When ordered In₀.₅Ga₀.₅AlO₃ (space group R3) is calculated with r2SCAN+D4, the θ_D from elastic constants is 685.2 K.

We ran LDA on substitutional boron on the nitrogen site (B_N) (site 1 of 3) in Hf₅ZrN₆ (space group P6̄m2) (16.7% B doping) and found that its density of electronic states g(E) within roughly 0.4 eV on either side of the Fermi level is 0.347 states/eV per atom.

We ran EAM (force field) on the (100) D022 TiAl₃ surface (3.8 Å thick layer) and found that its γ_surf is 1.05 J/m².

We ran PBE+D3(BJ) on a neutral missing tellurium atom (v_Te) (3-fold site) in ordered Sb₂Se₁.₅Te₁.₅ (space group P1̄) (30-atom cell, μ_i = μ_i(pure element)) and found that its E_f is 1.51 eV.

We ran MACE-MPA-0+D3(BJ) (machine-learned potential) on CdZn₅S₄Te₂ (space group Cm) and found that its B_0 is 63 GPa.

When substitutional nitrogen on the oxygen site (N_O) (site 6 of 10) in Ta₃VO₁₀ (space group Pm) (10% N doping) is calculated with WC, the net spin magnetic moment per cell is 1 μ_B and the largest local spin magnetic moment μ_spin is 0.884 μ_B.

We ran SevenNet-0 (machine-learned potential) on Sr₄Zr₂SnPbO₁₂ (space group P4/m) and found that its largest normal-mode wavenumber at the simulation cell's Brillouin-zone center is 754.9 cm^-1.

When the (100) HfO₂ surface (space group Pca2₁) (7.8 Å thick layer) is calculated with HSE06@PBE, the calculated direct gap E_g,dir is 5.927 eV. Experimentally, bulk HfO2 (monoclinic, P21/c) has a smallest direct gap of 5.61 eV (powder, 300 K, diffuse reflectance).

When the (010) ordered PtGe₀.₅Si₀.₅ surface (space group P2₁/m) (7.4 Å thick layer) is calculated with LDA, the density of electronic states g(E) within roughly 0.2 eV on either side of the Fermi level is 0.418 states/eV per atom.

When substitutional gallium on the zinc site (Ga_Zn) (next to 3 S and 1 Te) in ordered ZnS₀.₅Te₀.₅ (space group R3m) (12.5% Ga doping) is calculated with RPBE, the calculated widest DOS gap near the Fermi level E_F is 0.267 eV and the calculated energy gap between occupied and unoccupied states is 0.000 eV. Experiment gives undoped ZnS0.5Te0.5 (alloy) a band gap of 2.36 eV.

When a sheet of BiSb₇Te₁₂ (space group R3m) (1 ML) is calculated with HSE03, the calculated direct gap E_g,dir is 1.080 eV.

When substitutional barium on the lanthanum site (Ba_La) (next to 2 C) in La₆In₂CO (space group P4/mmm) (16.7% Ba doping) is calculated with r2SCAN, the density of electronic states g(E) within roughly 0.4 eV on either side of the Fermi level is 0.579 states/eV per atom.

We ran PBEsol on a neutral H interstitial in InGaZnO4 (space group R3m) (28-atom cell) and found that its maximum host-atom displacement is 0.424 Å.

We ran PBE0@PBE on a neutral oxygen self-interstitial (Oᵢ) in rutile-type SiO₂ (24-atom supercell) and found that its calculated widest DOS gap near the Fermi level E_F is 8.337 eV and its calculated energy gap between occupied and unoccupied states is 8.337 eV. In the lab, undoped SiO2 (P42/mnm) shows an optical gap of 8.75 eV (single crystal, 290 K, optical absorption threshold).

When ordered AlAs₀.₇₅Sb₀.₂₅ (space group Cm) (ε_biaxial = +1.2%, strain plane (101̄0) in the ordered-cell basis) is calculated with PBE, the calculated widest DOS gap near the Fermi level E_F is 0.584 eV and the calculated energy gap between occupied and unoccupied states is 0.584 eV.

We ran PBEsol on the (100) TaWSi₄ surface (space group Cmmm) (4.6 Å thick layer) and found that its WF is 4.50 eV.

We ran LDA on substitutional carbon on the nitrogen site (C_N) (next to 4 Ge) in ordered Sn₀.₅Ge₂.₅N₄ (space group R3̄m) (substitution level 1/16) and found that its substitutional energy is 3.36 eV.

We ran LDA on the (110) MnNiAl₂ surface (space group P4/mmm) (5.9 Å thick layer) and found that its density of electronic states g(E) within roughly 0.2 eV on either side of the Fermi level is 0.718 states/eV per atom, its spin polarization around the Fermi energy is -15.12 % and its largest local spin magnetic moment μ_spin is 2.303 μ_B.

When Zr₃Si₃N₈ (space group R3̄m) is calculated with AM05, the calculated band gap E_g is 0.00 eV.

When the (100) TiIrO₄ surface (space group I4̄m2) (3.9 Å thick layer) is calculated with PBE, the mean nearest-neighbour distance is 1.875 Å, the film thickness measured between the outermost atomic centers is 2.365 Å and the minimum distance between any two atoms is 1.754 Å.

When ordered Rb₀.₅K₀.₅H (space group R3̄m) is calculated with PBE, the unit-cell edge length a is 4.136 Å, the c is 20.30 Å, the density is 2.097 g/cm³, the mean nearest-neighbour distance is 2.903 Å and the minimum distance between any two atoms is 2.879 Å.

When TiMoCu₂ (space group Pmn2₁) is calculated with PBEsol, the density of electronic states g(E) within roughly 0.2 eV on either side of the Fermi level is 1.127 states/eV per atom.

We ran r2SCAN+D3(BJ) on Sb₃GaS₄Te₂ (space group Cm) and found that its volume per atom is 26.1 Å³/atom.

We ran PBE on substitutional boron on the silicon site (B_Si) (next to 4 Si) in ordered Ge₀.₂₅Si₀.₇₅ (space group P2/m) (substitution level 1/24) and found that its calculated energy gap between occupied and unoccupied states is 0.000 eV.